Relaxed structures from a DFT study of Fe on Nb's site in Nb2O5 (C2/c)

They can include metastable forms and reference structures, such as a clean host or a free molecule. Learned potentials proposed many of the starting structures, and made any amorphous part.

A periodic cell (FeNb19O50, charge -3, atomic moments summing to 3.9 μB), relaxed in r2SCAN with forces of up to 0.18 eV/Å left:
70
Lattice="6.3972 -7.3394 0.0298 -7.8231 -2.4465 5.3619 -4.9713 -7.3394 -5.4214" pbc="T T T"
Nb -0.577 -13.548 -4.073
Nb -3.545 -11.118 -4.03
O -5.307 -6.93 -4.048
Fe -3.521 -6.14 -3.988
O -1.714 -15.051 -3.405
O -1.746 -10.145 -3.411
O 2.125 -11.922 -2.898
O -4.273 -9.52 -2.892
O -7.087 -10.058 -2.552
O -0.678 -12.525 -2.525
O -0.694 -7.61 -2.504
O -3.228 -11.876 -2.044
O 3.151 -9.408 -2.006
O -3.226 -6.977 -1.994
O -6.046 -12.635 -1.403
Nb -1.479 -11.052 -1.382
Nb 2.097 -10.981 -1.384
O 0.314 -10.262 -1.38
Nb -7.81 -8.51 -1.393
Nb -4.23 -8.506 -1.385
O -6.03 -7.787 -1.359
Nb -1.459 -6.062 -1.376
Nb -4.342 -13.581 -1.266
Nb 2.136 -6.058 -1.323
O 0.354 -5.351 -1.346
O -8.82 -11.886 -0.756
O -2.404 -14.297 -0.702
O -2.452 -9.423 -0.7
O 3.95 -6.971 -0.672
O -2.453 -4.517 -0.708
O -4.96 -14.975 -0.274
O -4.972 -10.045 -0.196
O 1.433 -7.636 -0.209
O -4.974 -5.156 -0.191
O 1.431 -2.727 -0.134
O -7.803 -14.406 0.135
O -7.786 -9.488 0.14
O -1.415 -11.948 0.2
O -1.427 -7.048 0.167
O -1.423 -2.163 0.172
O -10.281 -10.188 0.593
O -3.953 -12.586 0.676
O -3.952 -7.68 0.693
O 2.435 -5.268 0.675
O -3.94 -2.791 0.688
O -6.781 -11.751 1.266
Nb -5.021 -11.051 1.324
Nb -8.627 -11.011 1.307
O -0.353 -9.314 1.34
Nb -2.145 -8.618 1.316
O -6.759 -6.875 1.336
Nb -8.578 -6.185 1.32
O -0.382 -4.432 1.31
Nb -2.172 -3.699 1.331
Nb 1.437 -8.56 1.372
Nb -4.996 -6.131 1.359
O -3.168 -10.139 1.989
O -9.526 -7.698 1.979
O -3.153 -5.253 1.996
O -5.682 -9.505 2.496
O 0.731 -7.045 2.472
O -5.656 -4.629 2.556
O -2.123 -7.605 2.846
O -8.539 -5.168 2.848
O -4.644 -6.985 3.369
O -4.647 -2.083 3.37
Nb -2.876 -10.98 4.02
O -1.092 -10.24 4.002
Nb -2.832 -6.06 4.03
Nb -5.707 -3.581 4.112

A periodic cell (FeNb19O50, charge -1, atomic moments summing to 1.9 μB), relaxed in r2SCAN with forces of up to 0.21 eV/Å left:
70
Lattice="6.3972 -7.3394 0.0298 -7.8231 -2.4465 5.3619 -4.9713 -7.3394 -5.4214" pbc="T T T"
Nb -0.548 -13.551 -4.066
Nb -3.532 -11.104 -4.062
O -5.178 -6.785 -4.063
Fe -3.445 -6.057 -3.935
O -1.7 -15.057 -3.419
O -1.771 -10.148 -3.386
O 2.195 -11.995 -2.917
O -4.285 -9.544 -2.883
O -7.095 -10.076 -2.561
O -0.703 -12.522 -2.539
O -0.703 -7.609 -2.51
O -3.24 -6.942 -2.141
O -3.267 -11.938 -2.004
O 3.143 -9.425 -2.008
Nb -1.447 -11.023 -1.386
Nb 2.134 -11 -1.392
O 0.342 -10.286 -1.383
Nb -7.803 -8.524 -1.405
Nb -4.224 -8.5 -1.406
O -6.022 -7.787 -1.408
Nb -1.435 -6.067 -1.384
O 0.353 -5.338 -1.361
Nb -4.272 -13.5 -1.281
O -6.039 -12.714 -1.346
Nb 2.147 -6.058 -1.316
O -2.423 -14.324 -0.689
O -8.861 -11.87 -0.727
O -2.449 -9.427 -0.725
O 3.964 -6.974 -0.659
O -2.457 -4.53 -0.715
O -4.98 -10.033 -0.21
O 1.422 -7.604 -0.167
O -4.981 -5.168 -0.213
O -4.928 -15.02 -0.05
O 1.414 -2.72 -0.142
O -7.814 -14.405 0.138
O -7.799 -9.491 0.134
O -1.457 -7.059 0.139
O -1.443 -11.961 0.184
O -1.43 -2.162 0.172
O -10.359 -10.094 0.643
O -3.955 -2.815 0.638
O -3.964 -12.588 0.697
O -3.954 -7.672 0.66
O 2.465 -5.26 0.695
O -6.81 -11.723 1.286
Nb -8.656 -10.994 1.294
Nb -5.033 -11.039 1.307
O -0.354 -9.298 1.331
Nb -2.157 -8.615 1.33
O -6.756 -6.879 1.326
Nb -8.555 -6.173 1.311
Nb -4.983 -6.129 1.34
O -0.37 -4.456 1.325
Nb -2.144 -3.719 1.323
Nb 1.455 -8.602 1.359
O -9.576 -7.717 1.929
O -3.175 -10.141 1.984
O -3.166 -5.246 1.997
O -5.678 -9.511 2.518
O -5.683 -4.616 2.547
O 0.703 -7.119 2.582
O -2.142 -7.598 2.846
O -8.54 -5.186 2.851
O -4.655 -6.981 3.368
O -4.645 -2.094 3.366
Nb -2.879 -10.983 4.014
O -1.103 -10.226 4.002
Nb -2.866 -6.059 4.041
Nb -5.718 -3.577 4.079

A periodic cell (FeNb19O50, charge -1, atomic moments summing to 3.9 μB), relaxed in r2SCAN with forces of up to 0.24 eV/Å left:
70
Lattice="6.3972 -7.3394 0.0298 -7.8231 -2.4465 5.3619 -4.9713 -7.3394 -5.4214" pbc="T T T"
Nb -0.587 -13.541 -4.058
Nb -3.537 -11.097 -4.072
O -5.231 -6.831 -4.059
Fe -3.474 -6.099 -3.964
O -1.715 -15.043 -3.406
O -1.769 -10.159 -3.389
O 2.135 -11.901 -2.898
O -4.286 -9.543 -2.889
O -7.088 -10.074 -2.552
O -0.7 -12.508 -2.53
O -0.707 -7.607 -2.522
O -3.256 -6.938 -2.167
O -3.268 -11.934 -2.006
O 3.158 -9.399 -2.001
Nb -1.429 -11.004 -1.38
Nb 2.133 -10.964 -1.371
O 0.333 -10.24 -1.351
Nb -7.805 -8.532 -1.395
Nb -4.231 -8.5 -1.409
O -6.026 -7.787 -1.398
Nb -1.439 -6.056 -1.398
O 0.35 -5.338 -1.357
Nb -4.251 -13.473 -1.289
O -6.029 -12.727 -1.336
Nb 2.142 -6.062 -1.322
O -2.437 -14.335 -0.68
O -8.839 -11.891 -0.748
O -2.456 -9.423 -0.736
O 3.959 -6.971 -0.659
O -2.461 -4.52 -0.715
O -4.973 -10.037 -0.209
O 1.421 -7.604 -0.165
O -4.984 -5.15 -0.204
O 1.413 -2.736 -0.161
O -4.956 -15.056 -0.065
O -7.82 -14.412 0.144
O -7.789 -9.501 0.14
O -1.463 -7.061 0.12
O -1.436 -11.958 0.18
O -1.424 -2.161 0.174
O -10.313 -10.169 0.607
O -3.953 -7.67 0.647
O -3.959 -12.596 0.698
O 2.452 -5.264 0.696
O -3.945 -2.795 0.684
O -6.787 -11.746 1.278
Nb -8.631 -11.021 1.295
Nb -5.023 -11.04 1.312
O -0.358 -9.305 1.331
Nb -2.156 -8.612 1.319
O -6.755 -6.881 1.32
Nb -8.549 -6.165 1.317
Nb -4.981 -6.128 1.335
O -0.37 -4.457 1.332
Nb -2.144 -3.717 1.331
Nb 1.444 -8.596 1.366
O -9.565 -7.703 1.946
O -3.168 -10.134 1.983
O -3.155 -5.253 1.992
O -5.686 -9.513 2.512
O -5.672 -4.625 2.537
O 0.697 -7.117 2.59
O -2.133 -7.603 2.84
O -8.536 -5.174 2.852
O -4.652 -6.992 3.364
O -4.641 -2.094 3.37
Nb -2.87 -10.972 4.024
O -1.087 -10.231 4.011
Nb -2.854 -6.077 4.038
Nb -5.7 -3.587 4.073

A periodic cell (FeNb19O50, charge +1, atomic moments summing to 3.7 μB), relaxed in r2SCAN with forces of up to 0.31 eV/Å left:
70
Lattice="6.3972 -7.3394 0.0298 -7.8231 -2.4465 5.3619 -4.9713 -7.3394 -5.4214" pbc="T T T"
Nb -0.586 -13.527 -4.061
Nb -3.539 -11.079 -4.083
O -5.149 -6.777 -4.027
Fe -3.476 -6.068 -3.882
O -1.697 -15.039 -3.404
O -1.763 -10.116 -3.388
O 2.183 -11.997 -2.908
O -4.285 -9.534 -2.899
O -0.707 -12.489 -2.553
O -7.104 -10.079 -2.552
O -0.699 -7.597 -2.531
O -3.24 -6.952 -2.112
O -3.251 -11.897 -2.039
O 3.16 -9.44 -1.996
Nb -1.413 -10.969 -1.371
Nb 2.156 -10.99 -1.361
O 0.362 -10.26 -1.354
Nb -7.812 -8.531 -1.417
Nb -4.237 -8.51 -1.409
O -6.043 -7.802 -1.384
Nb -1.414 -6.078 -1.368
O 0.361 -5.333 -1.361
Nb -4.226 -13.405 -1.344
O -6.038 -12.747 -1.331
Nb 2.149 -6.064 -1.324
O -2.483 -14.355 -0.692
O -8.886 -11.849 -0.705
O -2.462 -9.427 -0.726
O 3.968 -6.977 -0.651
O -2.453 -4.539 -0.715
O -4.987 -10.061 -0.219
O 1.422 -7.592 -0.161
O -4.98 -5.181 -0.224
O 1.426 -2.655 -0.143
O -4.963 -15.038 -0.002
O -7.816 -14.404 0.139
O -7.886 -9.516 0.138
O -1.455 -11.979 0.16
O -1.443 -7.071 0.154
O -1.413 -2.164 0.186
O -3.948 -7.697 0.649
O -3.945 -2.813 0.638
O -3.969 -12.616 0.675
O -10.433 -9.966 0.678
O 2.477 -5.241 0.7
O -6.758 -11.775 1.338
Nb -8.506 -11.058 1.312
Nb -4.962 -11.024 1.317
O -0.351 -9.319 1.324
Nb -2.14 -8.607 1.342
O -6.769 -6.901 1.302
Nb -8.545 -6.169 1.295
Nb -4.975 -6.172 1.306
O -0.36 -4.454 1.325
Nb -2.142 -3.723 1.328
Nb 1.442 -8.605 1.351
O -9.629 -7.736 1.939
O -3.169 -10.154 1.978
O -3.184 -5.246 1.996
O -5.676 -9.519 2.51
O -5.726 -4.629 2.472
O 0.702 -7.125 2.591
O -8.551 -5.196 2.834
O -2.149 -7.6 2.859
O -4.664 -6.973 3.36
O -4.654 -2.108 3.354
Nb -2.869 -10.984 4.032
O -1.097 -10.229 3.998
Nb -2.881 -6.06 4.036
Nb -5.722 -3.626 3.975

A periodic cell (FeNb19O50, charge +3, atomic moments summing to 2 μB), relaxed in r2SCAN with forces of up to 0.36 eV/Å left:
70
Lattice="6.3972 -7.3394 0.0298 -7.8231 -2.4465 5.3619 -4.9713 -7.3394 -5.4214" pbc="T T T"
Nb -3.488 -10.994 -4.15
Nb -0.658 -13.48 -4.046
O -5.202 -6.732 -3.83
O -1.705 -15.014 -3.374
O -1.737 -10.103 -3.426
Fe -3.665 -5.97 -3.444
O -4.25 -9.442 -2.968
O 2.088 -11.843 -2.886
O -0.809 -7.597 -2.57
O -0.746 -12.454 -2.539
O -7.104 -10.075 -2.524
O -3.24 -11.781 -2.096
O 3.188 -9.429 -1.986
O -3.342 -6.883 -1.936
Nb -4.159 -13.238 -1.399
Nb -7.843 -8.555 -1.414
Nb -4.293 -8.614 -1.366
Nb 2.199 -6.082 -1.351
O -6.018 -12.781 -1.33
Nb -1.38 -10.937 -1.34
O 0.389 -10.203 -1.325
O -6.075 -7.843 -1.305
Nb -1.354 -6.065 -1.35
O 0.401 -5.336 -1.338
Nb 2.178 -10.861 -1.139
O -2.583 -14.378 -0.701
O -8.889 -11.838 -0.698
O -2.464 -9.413 -0.736
O 3.991 -6.975 -0.657
O -2.422 -4.526 -0.675
O -4.986 -10.155 -0.253
O -4.965 -5.215 -0.276
O 1.445 -7.585 -0.172
O 1.435 -2.623 -0.23
O -4.753 -15.735 0.014
O -7.792 -14.407 0.131
O -1.52 -11.996 0.136
O -8.011 -9.531 0.16
O -1.414 -7.068 0.183
O -1.393 -2.16 0.208
O -10.729 -9.552 0.405
O -4.031 -12.704 0.638
O -3.945 -7.747 0.661
O 2.489 -5.21 0.682
O -3.94 -2.787 0.665
Nb -4.981 -6.223 1.249
Nb -8.37 -11.12 1.31
O -0.339 -9.338 1.306
Nb -2.111 -8.583 1.33
O -6.797 -6.918 1.275
Nb -8.581 -6.227 1.307
O -6.681 -11.839 1.413
Nb -4.871 -11.031 1.359
Nb 1.397 -8.504 1.4
O -0.302 -4.425 1.383
Nb -2.083 -3.746 1.356
O -3.152 -10.175 1.958
O -9.713 -7.717 2.049
O -3.184 -5.245 1.983
O -5.761 -4.626 2.298
O -5.688 -9.524 2.47
O 0.688 -7.08 2.591
O -8.56 -5.201 2.806
O -2.145 -7.618 2.872
O -4.665 -6.957 3.337
O -4.652 -2.131 3.3
Nb -5.681 -3.701 3.821
O -1.055 -10.267 3.944
Nb -2.867 -6.078 4.016
Nb -2.818 -10.99 4.052

A periodic cell (FeNb19O50, charge -2, atomic moments summing to 4.9 μB), relaxed in r2SCAN with forces of up to 0.32 eV/Å left:
70
Lattice="6.3972 -7.3394 0.0298 -7.8231 -2.4465 5.3619 -4.9713 -7.3394 -5.4214" pbc="T T T"
Nb -0.599 -13.536 -4.066
O -5.286 -6.903 -4.064
Nb -3.54 -11.107 -4.039
Fe -3.517 -6.14 -4.013
O -1.716 -15.049 -3.411
O -1.751 -10.139 -3.407
O 2.144 -11.952 -2.902
O -4.272 -9.528 -2.889
O -7.093 -10.06 -2.557
O -0.678 -12.522 -2.53
O -0.699 -7.607 -2.509
O -3.232 -11.893 -2.029
O 3.152 -9.418 -2.002
O -3.225 -6.978 -2.017
O -6.047 -12.647 -1.388
Nb -1.48 -11.037 -1.377
Nb 2.107 -10.985 -1.386
O 0.329 -10.268 -1.383
Nb -7.811 -8.51 -1.395
Nb -4.231 -8.504 -1.389
O -6.03 -7.785 -1.374
Nb -1.452 -6.064 -1.369
Nb -4.326 -13.556 -1.282
Nb 2.139 -6.057 -1.326
O 0.355 -5.346 -1.347
O -2.405 -14.3 -0.699
O -8.833 -11.879 -0.747
O -2.449 -9.425 -0.701
O 3.958 -6.974 -0.673
O -2.458 -4.522 -0.707
O -4.953 -14.984 -0.236
O -4.975 -10.04 -0.195
O 1.432 -7.629 -0.196
O -4.976 -5.162 -0.201
O 1.429 -2.726 -0.137
O -7.804 -14.404 0.138
O -7.798 -9.489 0.139
O -1.415 -11.946 0.196
O -1.43 -7.051 0.168
O -1.427 -2.164 0.171
O -10.321 -10.153 0.614
O -3.95 -12.584 0.682
O -3.953 -7.678 0.688
O 2.446 -5.265 0.683
O -3.947 -2.802 0.677
O -6.784 -11.748 1.28
Nb -8.621 -11.011 1.305
Nb -5.013 -11.049 1.318
O -0.353 -9.312 1.347
Nb -2.149 -8.613 1.326
O -6.757 -6.88 1.33
Nb -8.567 -6.183 1.319
Nb -4.987 -6.134 1.345
O -0.376 -4.44 1.319
Nb -2.16 -3.708 1.332
Nb 1.442 -8.583 1.361
O -3.167 -10.137 1.992
O -9.531 -7.697 1.976
O -3.161 -5.249 1.995
O -5.682 -9.509 2.505
O 0.727 -7.055 2.496
O -5.672 -4.627 2.545
O -8.535 -5.167 2.843
O -2.128 -7.602 2.851
O -4.651 -6.983 3.37
O -4.652 -2.087 3.371
Nb -2.872 -10.978 4.02
O -1.088 -10.236 4.015
Nb -2.843 -6.06 4.035
Nb -5.702 -3.594 4.087

A periodic cell (FeNb19O50, atomic moments summing to 2.8 μB), relaxed in r2SCAN with forces of up to 0.19 eV/Å left:
70
Lattice="6.3972 -7.3394 0.0298 -7.8231 -2.4465 5.3619 -4.9713 -7.3394 -5.4214" pbc="T T T"
Nb -0.564 -13.536 -4.059
Nb -3.532 -11.085 -4.079
O -5.141 -6.786 -4.048
Fe -3.445 -6.102 -3.954
O -1.694 -15.04 -3.419
O -1.764 -10.141 -3.382
O 2.212 -12.017 -2.913
O -4.281 -9.543 -2.89
O -7.103 -10.073 -2.556
O -0.694 -12.504 -2.547
O -0.696 -7.608 -2.508
O -3.23 -6.954 -2.121
O -3.254 -11.917 -2.022
O 3.147 -9.436 -2.009
Nb -1.423 -10.98 -1.372
Nb 2.152 -11.007 -1.386
O 0.36 -10.278 -1.365
Nb -7.81 -8.53 -1.4
Nb -4.235 -8.5 -1.412
O -6.033 -7.79 -1.405
Nb -1.43 -6.078 -1.372
O 0.354 -5.34 -1.364
Nb -4.241 -13.436 -1.321
O -6.039 -12.729 -1.34
Nb 2.147 -6.059 -1.319
O -2.46 -14.336 -0.694
O -8.876 -11.854 -0.715
O -2.452 -9.424 -0.725
O 3.968 -6.975 -0.656
O -2.454 -4.532 -0.716
O -4.977 -10.045 -0.214
O 1.421 -7.595 -0.162
O -4.979 -5.176 -0.215
O 1.421 -2.696 -0.152
O -4.962 -15.046 -0.029
O -7.81 -14.406 0.141
O -7.824 -9.493 0.143
O -1.456 -11.971 0.169
O -1.454 -7.062 0.152
O -1.426 -2.162 0.175
O -3.952 -2.814 0.638
O -3.977 -12.608 0.686
O -10.397 -10.048 0.684
O -3.953 -7.683 0.656
O 2.48 -5.252 0.702
O -6.805 -11.731 1.306
Nb -8.615 -11.008 1.307
Nb -5.015 -11.037 1.308
O -0.354 -9.306 1.327
Nb -2.154 -8.613 1.343
O -6.766 -6.881 1.314
Nb -8.558 -6.173 1.298
Nb -4.979 -6.147 1.329
O -0.364 -4.451 1.328
Nb -2.141 -3.717 1.327
Nb 1.448 -8.606 1.354
O -9.605 -7.743 1.919
O -3.175 -10.149 1.98
O -3.176 -5.243 1.998
O -5.674 -9.513 2.516
O -5.702 -4.609 2.519
O 0.703 -7.119 2.587
O -8.554 -5.197 2.839
O -2.149 -7.597 2.857
O -4.661 -6.972 3.369
O -4.647 -2.092 3.36
Nb -2.88 -10.983 4.017
O -1.107 -10.231 4.006
Nb -2.871 -6.055 4.045
Nb -5.719 -3.585 4.038

A periodic cell (FeNb19O50, charge +2, atomic moments summing to 2.8 μB), relaxed in r2SCAN with forces of up to 0.32 eV/Å left:
70
Lattice="6.3972 -7.3394 0.0298 -7.8231 -2.4465 5.3619 -4.9713 -7.3394 -5.4214" pbc="T T T"
Nb -0.585 -13.531 -4.055
Nb -3.554 -11.058 -4.064
O -5.128 -6.778 -4.027
Fe -3.503 -6.029 -3.87
O -1.703 -15.028 -3.395
O -1.761 -10.12 -3.375
O 2.168 -11.975 -2.904
O -4.287 -9.528 -2.907
O -0.693 -12.48 -2.564
O -7.119 -10.074 -2.55
O -0.686 -7.612 -2.509
O -3.245 -11.899 -2.055
O -3.247 -6.948 -2.098
O 3.161 -9.428 -1.998
Nb -1.405 -10.957 -1.358
Nb 2.161 -10.982 -1.359
Nb -7.823 -8.544 -1.401
Nb -4.249 -8.492 -1.414
O -6.061 -7.797 -1.39
Nb -1.419 -6.075 -1.378
O 0.364 -5.331 -1.354
Nb -4.208 -13.405 -1.346
O -6.032 -12.743 -1.336
O 0.362 -10.247 -1.345
Nb 2.142 -6.078 -1.339
O -2.487 -14.357 -0.697
O -8.889 -11.878 -0.695
O -2.468 -9.43 -0.729
O 3.959 -6.984 -0.651
O -2.453 -4.531 -0.709
O -4.992 -10.055 -0.229
O -4.983 -5.175 -0.223
O 1.421 -7.574 -0.15
O 1.437 -2.644 -0.133
O -4.976 -15.037 0.02
O -7.795 -14.427 0.123
O -1.459 -11.995 0.154
O -7.922 -9.531 0.154
O -1.443 -7.068 0.151
O -1.409 -2.165 0.192
O -3.946 -7.703 0.64
O -3.945 -2.803 0.647
O -3.965 -12.612 0.665
O -10.43 -9.965 0.686
O 2.524 -5.22 0.699
O -6.742 -11.797 1.342
Nb -8.479 -11.071 1.339
Nb -4.944 -11.023 1.303
O -0.357 -9.339 1.312
Nb -2.139 -8.602 1.328
O -6.766 -6.916 1.295
Nb -8.544 -6.187 1.293
Nb -4.982 -6.178 1.292
O -0.355 -4.457 1.335
Nb -2.148 -3.722 1.325
Nb 1.422 -8.609 1.356
O -9.633 -7.736 1.942
O -3.168 -10.146 1.975
O -3.184 -5.247 1.998
O -5.68 -9.521 2.494
O -5.734 -4.641 2.467
O 0.703 -7.128 2.588
O -8.548 -5.196 2.828
O -2.138 -7.599 2.852
O -4.651 -6.981 3.356
O -4.667 -2.113 3.355
Nb -2.874 -10.996 4.031
O -1.101 -10.231 3.997
Nb -2.857 -6.056 4.004
Nb -5.736 -3.625 3.964

A periodic cell (FeNb19O50, charge +5), relaxed in r2SCAN with forces of up to 0.74 eV/Å left:
70
Lattice="6.3972 -7.3394 0.0298 -7.8231 -2.4465 5.3619 -4.9713 -7.3394 -5.4214" pbc="T T T"
Nb -3.5 -11.012 -4.117
Nb -0.783 -13.603 -4.035
O -5.298 -6.937 -3.816
Fe -3.947 -5.909 -3.657
O -1.71 -10.149 -3.405
O -1.733 -15.075 -3.32
O -4.246 -9.524 -2.963
O 1.923 -11.958 -2.729
O -0.698 -12.475 -2.593
O -0.764 -7.63 -2.569
O -7.078 -10.095 -2.543
O -3.224 -11.88 -2.107
O -3.337 -6.9 -2.065
O 3.197 -9.445 -1.965
Nb -4.196 -13.285 -1.378
O -6.07 -12.731 -1.389
Nb -1.347 -10.896 -1.436
Nb -7.844 -8.577 -1.363
Nb -4.261 -8.532 -1.434
Nb -1.438 -6.147 -1.36
Nb 2.13 -6.088 -1.36
O 0.35 -5.39 -1.395
O 0.394 -10.175 -1.318
O -6.074 -7.882 -1.317
Nb 2.203 -10.831 -1.094
O -2.451 -9.437 -0.773
O -2.576 -14.392 -0.705
O -8.861 -11.931 -0.693
O 4.033 -6.966 -0.673
O -2.436 -4.548 -0.731
O -4.945 -10.132 -0.245
O -4.983 -5.211 -0.233
O 1.458 -2.61 -0.176
O 1.49 -7.558 -0.093
O -7.189 -14.615 0.137
O -1.454 -11.947 0.127
O -5.853 -14.883 0.195
O -7.909 -9.624 0.156
O -1.404 -7.093 0.176
O -1.371 -2.144 0.196
O -4.027 -12.715 0.63
O -3.927 -7.762 0.625
O 2.655 -5.154 0.619
O -3.932 -2.81 0.715
O -10.209 -8.817 0.92
O -6.821 -7 1.209
Nb -5.042 -6.293 1.224
Nb -8.501 -6.054 1.177
Nb -8.331 -11.156 1.321
Nb -4.896 -11.016 1.326
O -0.36 -9.398 1.293
Nb -2.133 -8.634 1.303
O -0.278 -4.485 1.322
Nb -2.005 -3.651 1.302
O -6.66 -11.913 1.408
Nb 1.343 -8.558 1.434
O -9.752 -7.807 1.822
O -3.132 -10.211 1.973
O -3.137 -5.257 1.973
O -5.762 -4.694 2.323
O -5.689 -9.555 2.479
O 0.647 -7.155 2.636
O -8.582 -5.252 2.805
O -2.135 -7.662 2.852
O -4.648 -6.994 3.325
O -4.648 -2.174 3.355
Nb -2.866 -5.984 3.733
Nb -5.669 -3.752 3.832
Nb -2.791 -10.956 4.01
O -1.01 -10.264 4.019

A periodic cell (FeNb19O50, charge +4, atomic moments summing to 0.8 μB), relaxed in r2SCAN with forces of up to 0.95 eV/Å left:
70
Lattice="6.3972 -7.3394 0.0298 -7.8231 -2.4465 5.3619 -4.9713 -7.3394 -5.4214" pbc="T T T"
Nb -3.486 -10.966 -4.152
Nb -0.734 -13.45 -4.063
O -5.19 -6.721 -3.86
O -1.725 -14.996 -3.37
O -1.732 -10.099 -3.432
Fe -3.693 -5.931 -3.405
O -4.242 -9.424 -2.978
O 2.054 -11.882 -2.91
O -0.82 -7.58 -2.572
O -0.728 -12.449 -2.544
O -7.099 -10.057 -2.514
O -3.222 -11.768 -2.098
O 3.174 -9.451 -2.007
O -3.351 -6.846 -1.978
Nb -4.165 -13.196 -1.378
Nb -7.848 -8.532 -1.407
O -6.072 -7.802 -1.354
Nb 2.202 -6.087 -1.371
Nb -1.336 -6.046 -1.355
O -6.028 -12.759 -1.326
Nb -1.375 -10.918 -1.342
O 0.414 -10.218 -1.336
Nb -4.333 -8.656 -1.34
O 0.41 -5.32 -1.331
Nb 2.203 -10.798 -1.005
O -2.464 -9.397 -0.751
O -2.613 -14.373 -0.685
O -8.885 -11.844 -0.707
O 3.978 -6.982 -0.675
O -2.434 -4.512 -0.667
O -5.002 -10.174 -0.267
O -4.956 -5.212 -0.317
O 1.426 -2.653 -0.261
O 1.438 -7.575 -0.162
O -7.764 -14.428 0.119
O -1.537 -11.982 0.128
O -7.96 -9.519 0.156
O -10.998 -8.659 0.183
O -1.432 -7.059 0.169
O -1.412 -2.168 0.2
O -10.633 -9.862 0.57
O -3.958 -7.74 0.631
O -4.055 -12.709 0.651
O 2.497 -5.206 0.682
O -3.958 -2.757 0.724
Nb -4.978 -6.203 1.232
Nb -8.382 -11.1 1.3
O -0.354 -9.334 1.305
Nb -2.125 -8.578 1.317
O -6.791 -6.904 1.258
Nb -8.576 -6.214 1.306
O -6.697 -11.84 1.417
Nb -4.889 -11.04 1.378
Nb 1.345 -8.441 1.438
O -0.283 -4.428 1.406
Nb -2.051 -3.741 1.382
O -3.168 -10.168 1.958
O -3.18 -5.232 1.974
O -9.722 -7.675 2.077
O -5.75 -4.617 2.289
O -5.713 -9.526 2.454
O 0.651 -7.057 2.619
O -8.55 -5.178 2.802
O -2.148 -7.609 2.856
O -4.664 -6.963 3.315
O -4.663 -2.106 3.325
Nb -5.671 -3.7 3.822
Nb -2.801 -10.986 4.044
O -1.046 -10.254 3.981
Nb -2.863 -6.083 4.007

A periodic cell (FeNb19O50, charge +4, atomic moments summing to 1.1 μB), relaxed in r2SCAN with forces of up to 0.70 eV/Å left:
70
Lattice="6.3972 -7.3394 0.0298 -7.8231 -2.4465 5.3619 -4.9713 -7.3394 -5.4214" pbc="T T T"
Nb -3.478 -10.968 -4.156
Nb -0.714 -13.451 -4.049
O -5.192 -6.704 -3.861
O -1.721 -14.997 -3.367
O -1.727 -10.102 -3.436
Fe -3.737 -5.919 -3.368
O -4.238 -9.418 -2.989
O 2.018 -11.836 -2.888
O -0.835 -7.575 -2.577
O -0.742 -12.45 -2.533
O -7.099 -10.06 -2.516
O -3.227 -11.758 -2.095
O 3.18 -9.434 -1.996
O -3.38 -6.834 -1.947
Nb -4.165 -13.185 -1.378
Nb -7.851 -8.538 -1.411
Nb 2.212 -6.087 -1.365
Nb -1.335 -6.035 -1.361
O -6.028 -12.755 -1.334
Nb -1.371 -10.92 -1.336
O 0.409 -10.201 -1.329
Nb -4.339 -8.67 -1.342
O -6.077 -7.817 -1.329
O 0.41 -5.323 -1.33
Nb 2.199 -10.788 -1.004
O -2.462 -9.396 -0.754
O -2.617 -14.377 -0.69
O -8.887 -11.844 -0.708
O 3.985 -6.978 -0.679
O -2.43 -4.5 -0.663
O -4.999 -10.183 -0.269
O -4.96 -5.204 -0.308
O 1.429 -2.667 -0.275
O 1.441 -7.574 -0.164
O -7.775 -14.412 0.124
O -1.535 -11.981 0.136
O -7.978 -9.527 0.155
O -10.952 -8.717 0.179
O -1.433 -7.051 0.165
O -1.403 -2.16 0.209
O -10.616 -9.878 0.526
O -4.053 -12.707 0.649
O -3.957 -7.749 0.627
O 2.504 -5.208 0.688
O -3.956 -2.753 0.73
Nb -4.98 -6.215 1.222
Nb -8.368 -11.111 1.304
O -0.349 -9.331 1.295
Nb -2.116 -8.573 1.308
O -6.799 -6.909 1.257
Nb -8.581 -6.216 1.307
O -6.685 -11.843 1.425
Nb -4.876 -11.034 1.387
Nb 1.353 -8.434 1.44
O -0.279 -4.429 1.406
Nb -2.05 -3.748 1.379
O -3.161 -10.167 1.954
O -3.185 -5.233 1.969
O -9.746 -7.672 2.076
O -5.77 -4.626 2.258
O -5.712 -9.518 2.453
O 0.652 -7.052 2.618
O -8.556 -5.184 2.805
O -2.148 -7.611 2.853
O -4.668 -6.959 3.313
O -4.667 -2.118 3.32
Nb -5.663 -3.73 3.792
O -1.027 -10.265 3.977
Nb -2.862 -6.087 4.006
Nb -2.792 -10.982 4.053
